Computed values

Formula & Space group & System & Functional & Remark & V/N [Å³ per atom] & observed \\
\hline
NaFeP & P4/nmm, no. 129 & at 1.5 GPa & MACE-MPA-0 (machine-learned potential) & - & 16 & - \\
NbVFe₆ & P-6m2, no. 187 & - & r²SCAN & doubtful: it relaxed to a cell whose proportions differ from the given one's by over 8% & 13 & - \\
PSF₃ (thiophosphoryl fluoride) & Pmn2₁, no. 31 & at 4 GPa & rev-vdW-DF2 & - & 15 & - \\
Hg2SSe & R3m & R3m order with 50% unlike pairs & PET-OMat-S (machine-learned potential) & - & 29 & - \\
W₃B₄ & Immm, no. 71 & - & HSE & - & 10 & - \\
BaZnSb₂ & P4/nmm, no. 129 & - & GGA-PBEsol & - & 29 & - \\
2H delafossite copper aluminum oxide & - & - & PET-OMAD-S (machine-learned potential) & - & 10 & volume = 9.99 Å³/atom (diffraction) \\
BiSbTe & P4/nmm, no. 129 & - & PET-OMat-S (machine-learned potential) & - & 31 & - \\